Simulation summary

According to SevenNet-0 (machine-learned potential), NbNi2Ga (space group No. 123) has a formation energy of -0.28 eV per atom.

According to HSE, Ru2CuAl (space group No. 99) (fixed Ag2CuAl cell) has an electronic DOS in a window of about ±0.2 eV centered on the Fermi energy of 0.433 states/eV per atom and a mean Fermi speed of 2.476 10⁵ m/s.

According to PBEsol+D3, AlTe (space group R-3m) has a volume per atom of 29.9 A^3/atom.

According to GGA-PBEsol, MgZn3Se4 (space group Pm) has a static relative permittivity of 9.4.

At the SCAN+rVV10 level, GaAl3P2As2 (space group No. 35) shows a volume per atom of 21.5 A^3/atom.

According to r²SCAN+D3(BJ), InAl3TeSe3 (space group No. 8) has an orientationally averaged effective hole mass (harmonic average) of 0.363 m0 and a highest Γ-point phonon frequency of the simulation cell of 429.8 cm⁻¹.

At the r²SCAN level, NbNS (space group No. 14) shows an electronic DOS in a window of about ±0.4 eV centered on the Fermi energy of 0.351 states/eV per atom.

According to r²SCAN+SOC, Mo2RhCo (space group Pmmm) (+3.6% uniaxial strain along [001], other dimensions held) has an electronic DOS in a window of about ±0.2 eV centered on the Fermi energy of 0.608 states/eV per atom and a mean Fermi speed of 4.668 10⁵ m/s.

According to rigid-ion Morse (force field), barium zirconium oxide (space group No. 140) ((001)-plane biaxial strain: +3%, cell clamped out of plane) (remark: doubtful) has a strain energy of 33.59 meV atom⁻¹ and a ⟨σ∥⟩ (tension positive) of 11.07 GPa.

At the HSE level, H4SnNI3 (space group No. 146) (fixed H4SnNBr3 cell) (remark: without LO-TO splitting) shows a highest-frequency Γ mode without LO–TO splitting of 3418 cm⁻¹.

At the GFN1-xTB (tight binding) level, InB3N4 (space group No. 115) shows a lowest zone-center optical phonon frequency (negative if imaginary) of 131.9 cm⁻¹.

According to MACE-MPA-0+D3(BJ) (machine-learned potential), InGa3AsBi3 (space group Amm2) (+1% biaxial strain in the (001) plane) (remark: without LO-TO splitting) has a highest-frequency Γ mode without LO–TO splitting of 215 cm⁻¹.

According to GGA-PBEsol, LaVO4 (space group I41/a) has a volume per atom of 13.2 A^3/atom. Measurements on LaVO4 (P21/c) find a volume of 13.90 Å³/atom (293 K, diffraction).

According to r²SCAN+SOC, PtPdSi4 (space group No. 123) (pressure: 15 GPa) has an electronic DOS in a window of about ±0.2 eV centered on the Fermi energy of 0.193 states/eV per atom.

At the GGA-PBEsol level, TbSc4 (space group Fmmm) shows a volume per atom of 24.4 A^3/atom.

At the GGA-PBEsol level, RbKLiTiOF5 (space group Imm2) shows a transverse wave speed cT in a polycrystalline solid of 2.494 km s⁻¹ and an elastic-constant Debye temperature TD of 348.8 K.

According to GGA-PBEsol, CdBe2Zn2Se5 (space group No. 160) has a lowest zone-center optical phonon frequency (negative if imaginary) of 33.61 cm⁻¹.

At the WC level, Sc2TaZn6 (space group No. 191) shows an electronic DOS in a window of about ±0.2 eV centered on the Fermi energy of 0.555 states/eV per atom.

At the GGA-PBEsol level, ZrTiPt (space group No. 129) shows a lowest zone-center optical phonon frequency (negative if imaginary) of 77.49 cm⁻¹.

According to GGA-PBEsol, Ti3RuCd2 (space group No. 123) has a formation energy of -0.22 eV per atom.

According to GGA-PBEsol, RbCsMgBrCl3 (space group No. 107) (under biaxial strain of +3% in the (001) plane) has a lowest zone-center optical phonon frequency (negative if imaginary) of 44.26 cm⁻¹.

At the r²SCANh level, Cu2ZnSiSe2Te2 (space group No. 42) shows a computed band gap of 0.90 eV.

At the r²SCAN level, TiNb5C3 (space group P31m) shows a formation energy of -0.65 eV per atom.

At the optB88-vdW level, IrPtAl2 (space group P4/mmm) shows a volume per atom of 14.3 A^3/atom.

At the r²SCAN level, Cs4Mg2Cd2As3P (space group No. 42) shows a computed band gap of 1.06 eV.

According to PET-MAD-S 1.6 (machine-learned potential), Ta2NbAu6 (space group No. 166) has a volume per atom of 17.1 A^3/atom.

According to GGA-PBEsol, TiFeNiAl (space group No. 216) (under biaxial strain of +4.5% in the (001) plane) has an electronic DOS in a window of about ±0.2 eV centered on the Fermi energy of 0.710 states/eV per atom, a mean Fermi speed of 2.959 10⁵ m/s, a largest on-site spin moment of 0.000 Bohr magnetons, a strain energy of 34.48 meV atom⁻¹ and a ⟨σ∥⟩ (tension positive) of 11.33 GPa.

According to HSE, CaAg2SiS3Se (space group No. 1) has a formation energy of -0.89 eV per atom.

At the SevenNet-l3i5 (machine-learned potential) level, dipotassium hexafluorozirconate (space group No. 162) shows an elastic stiffness constant C44 of 17.71 GPa, a νH of 0.317, a longitudinal wave velocity of the polycrystalline aggregate of 4.112 km s⁻¹, a transverse wave speed cT in a polycrystalline solid of 2.131 km s⁻¹ and an elastic-constant Debye temperature TD of 265.5 K.

At the MACE-MPA-0 (machine-learned potential) level, CsAg2Cl2I (space group No. 11) shows a B0 of 8 GPa.

At the r²SCAN+D4 level, CuC2NH2Br (space group No. 2) (under biaxial strain of +2.4% in the (010) plane) shows a computed direct band gap of 1.278 eV.

At the PBEsol+SOC level, Li3Tl (space group No. 225) ((111)-plane biaxial strain: +1%, cell clamped out of plane) shows an electronic DOS in a window of about ±0.2 eV centered on the Fermi energy of 0.398 states/eV per atom and a mean Fermi speed of 7.834 10⁵ m/s.